Simulation summary

orthorhombic Ag1 O6 Pt3 (Cmmm) / r²SCAN / E_f: -0.58 eV per atom
hexagonal Mo3 Ra1 S3 (P63/m) / r2SCAN+rVV10 / E_f: -1.06 eV per atom
SnS2 (R-3m) / r2SCAN+rVV10 / E_f: -0.52 eV per atom; vs measured: SnS2 (P-3m1): formation enthalpy -153.6 kJ/mol, or -0.5307 eV/atom (298 K)
rhombohedral K1 O12 V1 W3 (R3) / r²SCAN / E_f: -2.36 eV per atom
rhombohedral Bi1 Na1 O6 Ti2 (R-3) / r²SCAN / E_f: -2.63 eV per atom
orthorhombic O5 S1 Ti1 (Cmcm) / r2SCAN+D4 / E_f: -2.26 eV per atom; vs measured: O5 S1 Ti1 (phase not stated): formation enthalpy -1637 kJ/mol (298 K)
tetragonal Ge2 La1 Rh2 (I4/mmm) / r²SCAN / E_f: -0.95 eV per atom
orthorhombic Cs2 F2 O2 Ti1 (Imm2) / r2SCAN+rVV10 / E_f: -3.09 eV per atom
tetragonal La2 Li5 Y1 (P4/mmm) / r²SCAN / E_f: 0.04 eV per atom
PbSnS2 (R-3m) / r2SCAN+rVV10 / E_f: -0.55 eV per atom
tetragonal Ag1 O4 Re1 (P42/m) / r²SCAN / E_f: -1.32 eV per atom; vs measured: Ag1 O4 Re1 (I41/a): formation enthalpy -736.4 kJ/mol
trigonal C1 O1 Ti3 (P3m1) / r²SCAN / E_f: -1.53 eV per atom
α-V3S / r2SCAN+rVV10 / E_f: -0.65 eV per atom
cubic Os2 Zr1 (Fd-3m) / r²SCAN / E_f: -0.37 eV per atom
orthorhombic Cl1 N1 Na2 O3 (Pnma) / r2SCAN+rVV10 / E_f: -1.35 eV per atom
trigonal As2 Ca1 Cu2 Na1 (P-3m1) / r²SCAN / E_f: -0.65 eV per atom
Ac2CdO4 (P42/nmc) / r²SCAN / E_f: -2.89 eV per atom
beta-CsSiH3 / r2SCAN+rVV10 / E_f: -0.22 eV per atom
tetragonal Ca1 N1 Si1 (P4/nmm) / r²SCAN / E_f: -0.94 eV per atom
tetragonal Al1 As4 Cu1 Ge1 Si1 (I-4) / r²SCAN / E_f: -0.22 eV per atom
wurtzstannite Cu2CdGeS4 / r²SCAN / E_f: -0.52 eV per atom
Ba4O3(O2) (Pm) / r²SCAN / E_f: -2.52 eV per atom
triclinic Cl6 Na1 P1 Pd1 (P-1) / r2SCAN+rVV10 / E_f: -1.11 eV per atom
hexagonal Al1 Ge1 Th1 (P63/mmc) / PBEsol / E_f: -0.56 eV per atom